crystal  space group  expt.  method  computed band gap [eV]
CsSb2S4  P-1  band gap = 2.05 eV (experimental gap quoted from McCarthy and Kanatzidis)  r²SCAN  1.64